Simulation summary

Calculations on MgTe (P42/mnm) (+1% [100] uniaxial strain) with WC yield a volume of 34.8 Å³/atom. As measured, unstrained MgTe (P63mc) has a volume of 32.42 Å³/atom (diffraction).

Calculations on NiAu6 (R-3m) with DFT-LDA yield a density of states within about 0.2 eV of the Fermi level of 0.418 states/eV per atom.

Calculations on Fe2IrZn (Cmmm) (↑↑↓ spin order) with DFT-LDA yield a density of states within about 0.4 eV of the Fermi level of 1.139 states/eV per atom, a spin polarisation near the Fermi level of -5.80 %, a largest spin moment on one atom of 2.011 μB and an energy relative to the parallel start of 48.92 meV per Fe atom.

Calculations on Ag2TiCl6 (R-3) with PET-MAD-S 1.6+D3(BJ) (machine-learned potential) yield a volume of 22.8 Å³/atom.

With r²SCAN, we obtain for Pt4Ni3Sn (I4/mmm) (ferromagnetically ordered) (remark: doubtful) a formation energy of -0.22 eV/atom.

With HSE, we obtain for Mg3NbAu4 (P4/mmm) a formation energy of -0.43 eV/atom.

Calculations on AuMgBi (P3m1) with MACE-MPA-0 (machine-learned potential) yield an elastic constant C44 of 5.12 GPa, a Poisson's ratio (Hill average) of 0.416, a longitudinal speed of sound in a polycrystal of 2.397 km/s, a transverse speed of sound in a polycrystal of 0.908 km/s and an elastic Debye temperature of 106.1 K.

Calculations on PdCu8 (I4/mmm) (ε = +2.4% along [001], all other strain components zero) with r²SCAN (remark: doubtful: the k-mesh, or the interpolation on it, may be too coarse) yield a density of states within about 0.2 eV of the Fermi level of 0.277 states/eV per atom.

Calculations on Ba2Au3 (R-3m) with MACE-MPA-0 (machine-learned potential) yield an elastic constant C44 of 16.32 GPa, a Poisson's ratio (Hill average) of 0.318, a longitudinal speed of sound in a polycrystal of 2.392 km/s, a transverse speed of sound in a polycrystal of 1.236 km/s and an elastic Debye temperature of 127.8 K.

Calculations on Cs2RbHg12As9 (Cmmm) with r²SCAN yield a density of states within about 0.4 eV of the Fermi level of 0.334 states/eV per atom.

With GGA-PBEsol, we obtain for RbHg2InTe4 (I222) a formation energy of -0.38 eV/atom.

Calculations on WSi (P4/nmm) with GGA-PBEsol yield a formation energy of -0.33 eV/atom.

Calculations on Co4CuIn (F-43m) with r²SCAN yield a magnetic moment of 1.19 μB/atom.

Calculations on HgAl2O4 (P-42m) with GGA-PBEsol yield a lowest optical phonon at the zone centre (negative if imaginary) of 56.39 cm⁻¹.

Calculations on Si2N2O (Cmc21) with r²SCAN yield a volume of 11.9 Å³/atom. Experimentally, it has a volume of 11.70 Å³/atom (diffraction).

With r²SCAN, we obtain for TiMoAs2 (Pmc21) (+1% [001] uniaxial strain) a lattice constant a of 3.419 Å, a lattice constant b of 6.379 Å, a lattice constant c of 6.162 Å, a density of 7.258 g/cm³, a mean distance to the nearest neighbour of 2.514 Å and a shortest distance from Ti to its first shell of neighbours of 2.505 Å.